Computed values

PBEsol predicts that AlNbO4 in P21 has a lattice parameter a of 4.890 angstrom, a unit cell dimension b of 4.722 angstrom, a cell parameter along the c axis of 5.119 angstrom, a mass density of 5.208 g/cm3, a mean NN distance of 1.902 angstrom and a lattice parameter β (conventional cell) of 97.28 degrees. PBE predicts that Re₂YSiC in Cmcm has a lattice parameter a of 3.952 angstrom, a unit cell dimension b of 10.93 angstrom, a cell parameter along the c axis of 7.277 angstrom, a mass density of 10.60 g/cm3, a mean NN distance of 2.211 angstrom and an avg. distance from Y to its 4 NNs of 2.726 angstrom. r2SCAN gives Sb substituting for Si (site 2 of 2) in SiGe in I212121 (1 in 16) a lattice parameter a of 5.593 angstrom, a unit cell dimension b of 5.593 angstrom, a cell parameter along the c axis of 11.11 angstrom, an average of the 4 shortest interatomic distances from the doping site of 2.597 angstrom and a change in average atomic volume of 1.817 %. PBE predicts that YTeF in P4/nmm has a lattice parameter a of 4.053 angstrom, a cell parameter along the c axis of 7.581 angstrom, a mass density of 6.282 g/cm3, a mean NN distance of 2.716 angstrom and a shortest interatomic contact of 2.514 angstrom. PBE predicts that a Pb_Tl center in VTl₂CS in P-6m2 (x_Pb = 7.14%) has a lattice parameter a of 3.524 angstrom, a cell parameter along the c axis of 9.550 angstrom, an average of the 4 shortest interatomic distances from the doping site of 2.719 angstrom and a change in average atomic volume of 0.443 %. PBEsol gives a Zn_Fe center in NiCoFe in I4mm (x_Zn = 20%) a lattice parameter a of 2.460 angstrom, a cell parameter along the c axis of 10.65 angstrom, an average of the 12 shortest interatomic distances from the doping site of 2.510 angstrom and a change in average atomic volume of 0.701 %. PBEsol predicts that an In_Ti center in STO in Pm (1 out of 6) has a lattice parameter a of 3.923 angstrom, a unit cell dimension b of 3.941 angstrom, a cell parameter along the c axis of 3.953 angstrom, an average of the 6 shortest interatomic distances from the doping site of 2.099 angstrom and a change in average atomic volume of 3.544 %. PBEsol gives Ni₂PtMn₃Sb₃ in P3m1 a lattice parameter a of 4.182 angstrom and a cell parameter along the c axis of 10.33 angstrom. PBE predicts that an In_Au center in cubic Laves phase Au₂Na (1 out of 16) has a lattice parameter a of 7.967 angstrom, an average of the 6 shortest interatomic distances from the doping site of 2.801 angstrom and a change in average atomic volume of 1.170 %. PBEsol gives YGe₂TaO₈ in I-4 a lattice parameter a of 4.867 angstrom, a cell parameter along the c axis of 10.65 angstrom, a mass density of 7.147 g/cm3 and a mean NN distance of 1.842 angstrom. PBEsol gives MoZrN₂ in P3m1 (-0.5% biaxial strain in the (0001) plane, indexed on the ordered cell) a lattice parameter a of 2.964 angstrom and a cell parameter along the c axis of 5.610 angstrom. PBEsol gives a P_C center (site 2 of 6) in TiSiC₂ in P3m1 (1 out of 18) a lattice parameter a of 3.216 angstrom, a cell parameter along the c axis of 16.07 angstrom, an average of the 4 shortest interatomic distances from the doping site of 2.272 angstrom and a change in average atomic volume of 3.264 %. PBEsol gives a Si_Ga center in GaTlPAs in Pmm2 (x_Si = 25%) a lattice parameter a of 4.102 angstrom, a unit cell dimension b of 4.109 angstrom, a cell parameter along the c axis of 5.905 angstrom, an average of the 4 shortest interatomic distances from the doping site of 2.381 angstrom and a change in average atomic volume of 0.514 %. rev-vdW-DF2 gives Sb substituting for Te (site 2 of 5) in W4S3Te5 in Cm (10% Sb) a lattice parameter a of 27.52 angstrom, a unit cell dimension b of 3.404 angstrom, a cell parameter along the c axis of 5.887 angstrom, an average of the 3 shortest interatomic distances from the doping site of 2.785 angstrom and a change in average atomic volume of -0.293 %. Experiment gives Pd3P (Pnma) a = 5.971, b = 7.445, c = 5.166 Å (diffraction, on the paper's own axes) and a density of 10.275 g/cm³ (x-ray). PBEsol gives cementite-type Pd₃P a lattice parameter a of 6.021 angstrom, a unit cell dimension b of 7.383 angstrom, a cell parameter along the c axis of 5.133 angstrom, a mass density of 10.20 g/cm3, a mean NN distance of 2.315 angstrom and a shortest interatomic contact of 2.304 angstrom. r2SCAN gives a Si_Ga center (site 2 of 2) in Al₃Ga₂As₅ in Cm (1 out of 6) a lattice parameter a of 6.967 angstrom, a unit cell dimension b of 4.017 angstrom, a cell parameter along the c axis of 16.46 angstrom, an average of the 4 shortest interatomic distances from the doping site of 2.396 angstrom and a change in average atomic volume of -0.050 %. As measured, AlTi2C (P63/mmc) has a = 3.062, c = 13.668 Å (X-ray diffraction refinement). PBE predicts that AlTi₂C MAX phase in P6₃/mmc has a lattice parameter a of 3.067 angstrom and a cell parameter along the c axis of 13.74 angstrom. PBEsol predicts that Au substituting for Zn (site 4 of 5) in 15R-ZnS in R3m (6.67% Au) has a lattice parameter a of 3.792 angstrom, a cell parameter along the c axis of 46.70 angstrom, an average of the 4 shortest interatomic distances from the doping site of 2.424 angstrom and a change in average atomic volume of 0.723 %. PBEsol gives VNbO4 in Imm2 a lattice parameter a of 3.944 angstrom, a unit cell dimension b of 6.146 angstrom and a cell parameter along the c axis of 8.688 angstrom. PBE predicts that Al₃N₂P in P3m1 has a lattice parameter a of 3.353 angstrom and a cell parameter along the c axis of 16.64 angstrom. PBE predicts that a (11-20) film of PtCu (about 10 Å thick ({110} on the underlying cubic axes)) has a lattice parameter a of 4.603 angstrom, a unit cell dimension b of 4.737 angstrom, a mean NN distance of 2.616 angstrom and a distance between the outermost atomic planes of 8.023 angstrom. In the lab, K2MnF4 (I4/mmm) shows a = 4.171, c = 13.259 Å (tetragonal) and a density of 3 g/cm³ (K2NiF4 type, pycnometry). PBEsol predicts that layered perovskite potassium tetrafluoromanganate(II) has a lattice parameter a of 4.166 angstrom, a cell parameter along the c axis of 13.09 angstrom, a mass density of 3.057 g/cm3, a mean NN distance of 2.221 angstrom and a shortest interatomic contact of 2.083 angstrom. PBE predicts that a C_N center (site 6 of 6) in Ga₅InN₆ in Pm (x_C = 8.33%) has a lattice parameter a of 5.697 angstrom, a unit cell dimension b of 3.274 angstrom, a cell parameter along the c axis of 8.077 angstrom, an average of the 4 shortest interatomic distances from the doping site of 1.999 angstrom and a change in average atomic volume of 0.883 %. PBEsol gives an As_Si center (10-fold site) in CuCoSi₄ in R-3m (biaxially strained by +4.5% in the (0001) plane ({111} in cubic notation), substituted fraction 1/16) a lattice parameter a of 4.026 angstrom, a cell parameter along the c axis of 18.25 angstrom, an average of the 10 shortest interatomic distances from the doping site of 2.664 angstrom and a change in average atomic volume of 0.456 %. PBE gives a N_O center (next to 1 W) in MoWO₆ in P4mm (x_N = 16.7%) a lattice parameter a of 5.359 angstrom, a cell parameter along the c axis of 4.067 angstrom, an avg. dopant–NN distance of 1.813 angstrom and a change in average atomic volume of 1.043 %. PBEsol predicts that spinel zinc indate has a lattice parameter a of 8.934 angstrom, a mass density of 6.689 g/cm3, a mean NN distance of 2.068 angstrom and an avg. distance from Zn to its 4 NNs of 2.022 angstrom. PBEsol predicts that Sb substituting for Si in HfSiC2 in Cmc21 (under +1.5% of biaxial strain in the (10-10) plane (on the ordered crystal's own axes), 1 in 8) has a lattice parameter a of 3.396 angstrom, a unit cell dimension b of 5.796 angstrom, a cell parameter along the c axis of 10.87 angstrom, an average of the 4 shortest interatomic distances from the doping site of 2.161 angstrom and a change in average atomic volume of 1.243 %. PBEsol gives an Al_Si center (site 2 of 2) in GeSi₃O₈ in C2 (1 out of 6) a lattice parameter a of 7.251 angstrom, a unit cell dimension b of 7.244 angstrom, a cell parameter along the c axis of 7.057 angstrom, an average of the 4 shortest interatomic distances from the doping site of 1.737 angstrom and a change in average atomic volume of 4.611 %. PBEsol predicts that Al₅Cu₃Ru₂ in C2/m has a lattice parameter a of 12.54 angstrom, a unit cell dimension b of 4.202 angstrom, a cell parameter along the c axis of 5.109 angstrom and a lattice parameter β (conventional cell) of 104.8 degrees. PBEsol gives a N_C center (next to 1 Hf and 3 Mo) in MoHf₂SiC₄ in P3m1 (1 out of 16) a lattice parameter a of 3.320 angstrom, a cell parameter along the c axis of 11.22 angstrom, an average of the 4 shortest interatomic distances from the doping site of 2.048 angstrom and a change in average atomic volume of -0.361 %. PBE predicts that aluminium chloride in R-3c has a lattice parameter a of 6.036 angstrom and a cell parameter along the c axis of 16.07 angstrom. rev-vdW-DF2 gives Sn2AsBr in Pmn21 a lattice parameter a of 4.183 angstrom, a unit cell dimension b of 11.52 angstrom, a cell parameter along the c axis of 4.899 angstrom, a mass density of 5.517 g/cm3, a mean NN distance of 2.784 angstrom and a mean interlayer distance of 11.52 angstrom.